Computed values

- LuLaF₆ in P2/m, monoclinic: optB88-vdW V/N 15.6 Å^3/atom
- HfSSe, two-dimensional (2D) nanosheet: r2SCAN mean in-plane stiffness (2D Young's modulus) 79.48 N/m
- Sc5In2N7 in C2/m: PBEsol V/N 11.5 Å^3/atom
- rhombohedral TiBaO₃, -1.5% uniaxial strain along [0001]: SevenNet-0 (machine-learned potential) strain energy Es 1.823 meV per atom, longitudinal stress in uniaxial tension (+) or compression (−) -2.939 GPa
- rocksalt ZnO in Fm3̄m, cubic: PBEsol V/N 9.7 Å^3/atom; vs experiment: ZnO (P63mc): volume = 11.90 Å³/atom (293 K, diffraction)
- Ge₃SiO₈ in Cmmm, orthorhombic, +0.5% biaxial strain in the (001) plane: r2SCAN me* 0.31 mₑ
- WS₂ in P3̄m1, trigonal: rSCAN average DOS within approximately ±0.2 eV of the Fermi level 0.352 states/eV per atom, Fermi velocity averaged over the Fermi surface 4.704 10⁵ m/s
- Ti3Hf2C2N3 in R3m, -1.2% biaxial strain in the (0001) plane: PBE V/N 10.6 Å^3/atom
- Ge₄SSe₂Te in Pm, monoclinic: rev-vdW-DF2 shortest Se nearest-neighbour distance 2.580 Å, maximum distance from Se to its first-shell neighbors 2.617 Å
- cubic BiLi₃, +2.4% biaxial strain in the (001) plane: PBE (remark: doubtful: the gap is so narrow that the bands may be inverted) directional harmonic mean hole mass ⟨1/mh*⟩⁻¹ 0.164 mₑ
- HgCdTe₂ in Pmn2₁, orthorhombic: WC computed band gap 0.00 eV
- Ta2NbN3 in Pmc21, +1% biaxial strain in the (100) plane: PBE V/N 11.7 Å^3/atom